Benchmark for ZnCl2 (Pna21)

Formation energy. Calculations give -1.38 eV/atom with r2SCAN, -1.335 eV/atom with LDA, -1.277 eV/atom with rev-vdW-DF2, -1.42 eV/atom with r²SCAN+rVV10, -1.348 eV/atom with HSE06+D3, -1.415 eV/atom with r²SCAN+D4, -1.281 eV/atom with MACE-MPA-0 (machine-learned potential) and -1.177 eV/atom with PBEsol. In the lab it is -415.1 kJ/mol, or -1.434 eV per atom (formation enthalpy, at 298 K).

Density. Calculations give 3.12 g/cm³ with r²SCAN+rVV10, 3.06 g/cm³ with rev-vdW-DF2, 2.92 g/cm³ with r2SCAN, 3.1 g/cm³ with HSE06+D3, 2.975 g/cm³ with PBEsol, 3.05 g/cm³ with r²SCAN+D4 and 3.066 g/cm³ with PBE+D3(BJ). In the lab it is 2.98 g/cm³ (δ, calculated from lattice parameters).